Simulation summary

Ag$_8$S in Immm, orthorhombic, starting from the Immm structure; GGA-PBEsol; volume: 18 Å³ per atom
K2NiF4-type RuBa$_2$O$_4$ in I4/mmm, tetragonal; LAK; DOS within ~0.2 eV of E$_F$: 0.569 states/eV per atom
TiZrBa$_2$O$_6$ in P4/mmm, tetragonal; DFT-LDA (remark: doubtful); electron effective mass: 0.67 m_e
cubic ZrBaO$_3$, -0.8% uniaxial deformation along [110]; GGA-PBEsol; electron effective mass: 0.47 m_e
Al$_3$Ga$_5$N$_8$ in Cm, monoclinic, +0.75% uniaxial deformation along [001]; GLLB-SC; electron effective mass: 0.24 m_e
In$_2$Fe$_{21}$P$_6$ in Fm$\bar{3}$m, cubic; GGA-PBE; volume: 12 Å³ per atom
GaAlCu$_2$O$_4$ in P312, trigonal; PBE0; calculated energy band gap: 3.7 eV [experiment: CuAl0.5Ga0.5O2 (alloy, R-3m): band gap 2.84 eV (optical absorption)]
ZrMoN2 in P-3m1, +0.5% biaxial strain in the (11-20) plane; GGA-PBE; volume: 11 Å³ per atom
kesterite-type SnZnCu$_2$S$_4$, +0.8% biaxial strain parallel to (001); GGA-PBEsol; total energy per atom referenced to zero strain: 0.576 meV per atom; average of the two in-plane principal stresses (tension taken as positive): 0.667 GPa
PdPtFe$_2$ in P4/mmm, tetragonal, FM ordering; GGA-PBEsol; magnetic moment per atom: 1.6 μB per atom
Nd2NiZn4Ga4 in P4/mmm; GGA-PBE; unit-cell edge length a: 4.327 Å; unit-cell edge length c: 11.34 Å
SnTe$_2$ in Fd$\bar{3}$m, cubic; DFT-LDA; DOS within ~0.4 eV of E$_F$: 0.668 states/eV per atom
Mn$_2$ZnSe$_4$ in Fd$\bar{3}$m, cubic, (001) plane strained biaxially by -1.5%, remaining dimensions unchanged; GGA-PBEsol; average nearest-neighbor distance: 2.430 Å; shortest Mn–neighbor distance in the first coordination shell: 2.491 Å; maximum distance from Mn to its first-shell neighbors: 2.504 Å
GeSb$_2$S$_2$Te$_2$ in R3m, rhombohedral, +1% biaxial strain parallel to (0001); DFT-LDA; electron effective mass: 0.15 m_e
AgLiTaNbO6 in R3; GGA-PBE (remark: doubtful); directionally averaged hole effective mass (harmonic mean): 1.851 m_e
zinc blende AlP; HSE06@PBE; calculated energy band gap: 2.3 eV [experiment: band gap 2.52 eV]